SiC (Pnnm), at 9 GPa | DFT (r2SCAN) | softest optical mode frequency at q = 0 (negative if unstable) 196.5 cm^-1
RuCuAl (P4/nmm) | optB88-vdW | DOS within ~0.2 eV of E_F 0.733 states/eV per atom
hexagonal scandium silver zinc silicide Sc3AgZn3Si2 (P-62m, hexagonal) | BEEF-vdW | ΔE_f -0.51 eV atom⁻¹
Ta2TiAl9 (Fmmm) | DFT (r2SCAN) | theoretical density 5.771 g cm⁻³ | average nearest-neighbor distance 2.699 Å | a-axis length 5.416 Å | b lattice parameter 8.539 Å | lattice constant c 16.24 Å | average Ti-site bond length (12 nearest neighbors) 2.809 Å
Ba2MnTeO6 (Fm-3m), +0.75% biaxial strain in the (001) plane | DFT (PBEsol) (remark: not the ground state) | computed energy band gap 0.00 eV
trigonal MgSiN2 (P3m1, trigonal) | PET-OMAD-S (machine-learned potential) | average volume per atom 10.9 Å³/atom
orthorhombic PbSbO2I (Cmcm, orthorhombic) | DFT (r2SCAN) | a-axis length 5.802 Å | b lattice parameter 13.76 Å | lattice constant c 5.566 Å | theoretical density 7.293 g cm⁻³ | average nearest-neighbor distance 2.463 Å | mean bond length at the Sb site for 4-fold coordination 2.121 Å
tetragonal yttrium scandium indium nitride YScIn2N4 (I-4m2, tetragonal) | DFT (r2SCAN) | average volume per atom 12.9 Å³/atom
aluminum nitride AlN | hybrid DFT (HSE06) | computed min. direct gap 5.646 eV; vs lab value: band gap = 6.2 eV (2H, 300 K)
orthorhombic Mg3CdS3Se (Pmm2, orthorhombic) | r2SCAN0 | computed min. direct gap 4.473 eV
CuAu-ordered AlGaN2 (P-4m2, tetragonal), under +1.12% shear between [100] and [001] | PBEsol on HSE06 bands+SOC | directionally averaged electron mobility at 300 K 1091 cm²/Vs | direction-averaged hole drift mobility at 300 K 66.27 cm²/Vs; vs lab value: Al0.5Ga0.5N (alloy, P63mc): electron mobility = 33.6 cm²/(V s) (film, doped, 1.4e+18 carriers per cm³, 295 K, Hall mobility, van der Pauw Hall effect); Al0.5Ga0.5N (alloy, wurtzite, P63mc): hole mobility = 2.7 cm²/(V s) (film, 2.2e+17 carriers per cm³, p-type, Mg-doped, on AlN/sapphire template)
rhombohedral nickel zinc silicide Ni3Zn3Si (R-3m, rhombohedral) | DFT (r2SCAN) | bulk resistivity at room temperature 19.5 uOhm cm
rutile SnO2 | PET-OMAD-S (machine-learned potential) | modulus of rigidity (Hill average) 47.76 GPa | isotropic Young's modulus in the Voigt–Reuss–Hill (VRH) scheme 131.8 GPa | c11 187.1 GPa | c12 185.6 GPa | c13 136.5 GPa | c33 387.4 GPa; vs lab value: shear modulus = 101.8 GPa (single crystal, average of measured elastic constants), Young's modulus = 262 GPa (single crystal, Voigt-Reuss-Hill average of ultrasonic elastic constants), C11 = 261.7 GPa (cassiterite (rutile structure), 298 K), C12 = 177.2 GPa (cassiterite (rutile structure), 298 K), C13 = 155.5 GPa (single crystal), C33 = 449.6 GPa (single crystal)
monoclinic Zr-Ir-Fe-Co compound Zr3Ir6Fe2Co (C2/m, monoclinic) | BEEF-vdW | ΔE_f -0.53 eV atom⁻¹
trigonal Al6P3As2Sb (P3m1, trigonal), in the unit cell of Ga6P3As2Sb | hybrid DFT (HSE06) | computed energy band gap 0.96 eV
cubic sodium lithium silver antimonide NaLiAgSb (F-43m, cubic) | B1WC | average volume per atom 19.4 Å³/atom